## Ge3 N8 Si3 [No. 146], [0001], [11-20] shear strain component = +4.5%
AM05 results
calculated band gap: 2.95 eV

## B2 HfRu [Pm-3m]
DFT (LDA) results
density of states within about 0.2 eV of the Fermi level: 0.228 states/eV per atom
mean Fermi velocity: 6.751 10⁵ m/s

## Fe8 Mo3 Ti1 [No. 156], ε_[0001] = -1.5%, uniaxial
PET-OMat-S (machine-learned potential) results
volume: 12.2 Å³/atom

## cadmoselite (CdSe), ε_[0001] = -3%, uniaxial
HSE06@PBE results
calculated band gap: 1.46 eV
measured: unstrained CdSe (α, P63mc): band gap = 1.74 eV (298 K)

## Fe1 Sn2 [No. 69]
WC results
magnetic moment: 0.00 μB/atom

## As1 In3 P2 [No. 44]
PBE+D4 results
lowest optical phonon at the zone centre (negative if imaginary): 53.68 cm⁻¹

## Heusler AuAgZn2
DFT-r2SCAN results
bulk modulus: 124 GPa

## As3 Ba1 La3 S1 [No. 187]
DFT-HSE06 results
calculated band gap: 1.23 eV

## Re1 S2 Se2 Ta1 [No. 156]
PBE+D3(BJ) results
density of states within about 0.2 eV of the Fermi level: 0.711 states/eV per atom
spin polarisation near the Fermi level: 9.25 %
largest spin moment on one atom: 0.241 μB

## Ti2SSe3, sheet, -1.5% uniaxial strain in its plane, at right angles to a shortest lattice vector
PET-OMAD-S (machine-learned potential) results
energy relative to the unstrained cell: 1.367 meV/atom
uniaxial stress, positive in tension: -0.872 N/m

## Cs2SnI6 double perovskite
WC results
lowest optical phonon at the zone centre (negative if imaginary): 12.61 cm⁻¹

## O3 Ti1 Y1 [No. 221]
DFT-PBE results
volume: 11.7 Å³/atom
measured: O3 Ti1 Y1 (Pnma): volume = 11.47 Å³/atom (127 K, diffraction)